Computed values

* RhTe₂V [P2₁/m, monoclinic], (110) facet: r2SCAN+rVV10 surface energy per unit area 1.08 J m-2
* Bi₃O₄ [C2/c, monoclinic]: r2SCAN+rVV10 mass density 9.06 g/cc, energy relative to competing phases 44 meV/atom, E_coh per atom 3.96 eV per atom, electronic density of states at the Fermi level N(E_F) 0.04 per eV per atom
* calcium orthosilicate [C2/c, monoclinic]: r2SCAN theoretical bandgap 5.14 eV
* Ge₅Te₃ [P2₁/m, monoclinic]: r2SCAN+rVV10 mass density 5.72 g/cc, energy relative to competing phases 65 meV/atom, E_coh per atom 3.46 eV per atom, electronic density of states at the Fermi level N(E_F) 0.06 per eV per atom
* Al₂O₄V [Pma2, orthorhombic]: r2SCAN+U energy of the lowest non-ferromagnetic order relative to the ferromagnetic state -255 meV per magnetic atom
* MgO₄Sc₂ [P1̄, triclinic]: r2SCAN+U formation energy -3.64 eV per atom
* CrIr₂MoO₁₀ [P1, triclinic]: r2SCAN total magnetic moment per atom 0.13 Bohr magnetons per atom
* GeMn₃Nb₂ [P6₃/mmc, hexagonal], double counting: fixed, bands: r2scan, kelvin: 600: r2SCAN+DMFT at 600 K with a fixed double counting, paramagnetic PM-state E_gap (DMFT) 0.0 eV, largest long-lived local moment of the paramagnet along a single axis from dynamical mean-field theory 1.23 Bohr magnetons, largest DMFT instantaneous on-site magnetic moment (z component) 2.32 Bohr magnetons
* Ir₈Mn [I4/mmm, tetragonal]: r2SCAN bulk modulus K 331 GPa
* Rb4Ba6Ni5Ir5O30 [R-3m]: r2SCAN bulk modulus K 96 GPa
* AlCrGeSe₅ [P1̄, triclinic]: r2SCAN+rVV10 energy relative to competing phases 9 meV/atom
* Fe₂Th [P6₃/mmc, hexagonal]: r2SCAN (remark: the magnetic order is undecided) maximum magnetic moment on an individual atom 2.71 Bohr magnetons, magnetization 0.96 T, magnitude of the spin polarization at the Fermi level 27 %, energy of the lowest non-ferromagnetic order relative to the ferromagnetic state 1 meV per magnetic atom
* rock-salt BaSe [Fm-3m]: diffusion Monte Carlo on cohesion (with LDA's fixed nodes, against r2SCAN) diffusion Monte Carlo correction to the cohesive energy -0.03 eV per atom
* calcium dicarbide [Cmcm, orthorhombic]: a learned potential, on a structure that the potential relaxed and DFT didn't equilibrium volume V_0 from ML force field relaxation only (no DFT relaxation) 16.42 Å3/atom, formation energy from a machine-learning potential on its own relaxed structure without DFT relaxation -0.086 eV per atom, ML-potential decomposition energy (negative if stable, structure relaxed by the potential and not by DFT) 113 meV/atom [observed: CaC2 (I4/mmm): formation enthalpy = -14.5 kcal/mol (298 K); CaC2 (P-1): volume = 16.32 Å³/atom (diffraction)]
* barium indium oxide [I422, tetragonal]: r2SCANh theoretical bandgap 1.05 eV [observed: Ba2In2O5 (Ima2): optical gap = 2.94 eV (at an unstated temperature, by diffuse reflectance spectroscopy, on a polycrystal)]
* GdN₄NbSi [Cc, monoclinic]: r2SCAN volume per atom 14.6 Å3/atom